Within GGA-PBEsol, Al3P2As (space group Cm) is found to have an E_form of -0.52 eV atom⁻¹. Within GGA-PBE, 2H-barium manganite (space group P6_3/mmc) (remark: not the ground state) is found to have an E_form of -2.27 eV atom⁻¹. Within PBE+U, RbKCoF5 (space group C2/m) is found to have an E_form of -2.70 eV atom⁻¹. Within r²SCAN, ordered NiGe0.4Si0.6 (space group P4/mmm) is found to have an E_form of -0.15 eV atom⁻¹. Measurements on HfSiO4 (I41/amd) find a formation enthalpy of -2050 kJ/mol (powder, 298 K, drop solution calorimetry). Within SevenNet-0 (machine-learned potential), HfSiO4 (hafnium silicate) (space group P-42_1m) is found to have an E_form of -2.97 eV atom⁻¹. Within SevenNet-0 (machine-learned potential), Hf4ZrW3C8 (space group Cm) is found to have an E_form of -0.62 eV atom⁻¹. Hf3Zr2CN4 (space group Immm) was studied in MACE-MPA-0 (machine-learned potential), where its E_form equals -1.66 eV atom⁻¹. Nb2CrN3 (space group P-6m2) was studied in GGA-PBE (remark: doubtful: it includes the strain energy of another functional's geometry), where its E_form equals -0.78 eV atom⁻¹. Cs2SnCl3I3 (space group R3m) was studied in GGA-PBE, where its E_form equals -1.30 eV atom⁻¹. V2Ni12P7 (space group P-6) was studied in GGA-PBE, where its E_form equals -0.55 eV atom⁻¹. Experimentally, SrZrO3 (Pnma) has a formation enthalpy of -1767.3 kJ/mol (298 K). Within PW91, SrZrO3 (strontium zirconate) (space group R3m) (remark: doubtful: it includes the strain energy of another functional's geometry) is found to have an E_form of -3.37 eV atom⁻¹. TaCr4C5 (space group R-3m) was studied in GGA-PBEsol, where its E_form equals -0.02 eV atom⁻¹. Within PET-OMat-S+D3(BJ) (machine-learned potential), Y6ScGaN8 (space group C2/m) is found to have an E_form of -1.68 eV atom⁻¹. Within PET-OMat-S (machine-learned potential), ordered CuCl0.6Br0.4 (space group Immm) is found to have an E_form of -0.28 eV atom⁻¹. CdPb2Se2Te (space group Imm2) was studied in GGA-PBEsol, where its E_form equals -0.43 eV atom⁻¹. CaPbPBr (space group Pmm2) was studied in LAK, where its E_form equals -1.02 eV atom⁻¹. Within PBE+D3(BJ), ordered CuCl0.5I0.5 (space group P3m1) (remark: doubtful: it includes the strain energy of another functional's geometry) is found to have an E_form of -0.30 eV atom⁻¹. Pb2FeTaO6 (space group Pmm2) was studied in GGA-PBE (remark: not the ground state; doubtful: it includes the strain energy of another functional's geometry), where its E_form equals -1.77 eV atom⁻¹. Within SevenNet-l3i5 (machine-learned potential), RbMg2BO3F2 (space group R32) is found to have an E_form of -2.81 eV atom⁻¹. La5Bi3 (space group P6_3/mcm) was studied in PET-OMAD-S (machine-learned potential), where its E_form equals -0.77 eV atom⁻¹. Experimentally, HgSe (sphalerite, F-43m) has a formation enthalpy of -59.413 kJ/mol, or -0.30789 eV/atom (298 K). Within PET-OMAD-S (machine-learned potential), cinnabar-phase mercury selenide (space group P3_121) is found to have an E_form of -0.12 eV atom⁻¹. Experimentally, Zn3Sb2 (phase not stated) has a formation enthalpy of -30.5 kJ/mol (298 K). Zn3Sb2 (trizinc diantimonide) (space group Pn-3m) was studied in GGA-PBEsol, where its E_form equals 0.18 eV atom⁻¹. Within revPBE+D3(BJ), In2AlP2Sb (space group P3m1) is found to have an E_form of -0.10 eV atom⁻¹. Experimentally, LiNiO2 (R-3m) has a formation enthalpy of -593.2 kJ/mol (powder, 298 K, high-temperature oxide melt drop solution calorimetry). LiNiO2 (lithium nickel oxide) (space group Fd-3m) was studied in GGA-PBEsol (remark: doubtful: it includes the strain energy of another functional's geometry), where its E_form equals -1.33 eV atom⁻¹. Ti3VSi8 (space group Amm2) was studied in LDA, where its E_form equals -0.60 eV atom⁻¹. Within LAK, L12 Pt3Ag is found to have an E_form of -0.01 eV atom⁻¹. Within PET-OMat-S+D3(BJ) (machine-learned potential), AlBSb2 (space group P3m1) is found to have an E_form of 0.34 eV atom⁻¹. TaNiSi2 (space group Pmm2) was studied in SCAN (remark: doubtful: it includes the strain energy of another functional's geometry), where its E_form equals -0.26 eV atom⁻¹. Within GGA-PBEsol, a sheet of ReMoS4 is found to have an E_form of -0.67 eV atom⁻¹. Within GGA-PBEsol, ordered Sc0.5In0.5N (space group Amm2) (remark: doubtful: it includes the strain energy of another functional's geometry) is found to have an E_form of -0.92 eV atom⁻¹. ordered Na0.75Li0.25Br (space group P-43m) was studied in LDA, where its E_form equals -1.71 eV atom⁻¹. Within LDA, NbTaCSi (space group R3m) (remark: doubtful: it includes the strain energy of another functional's geometry) is found to have an E_form of -0.44 eV atom⁻¹.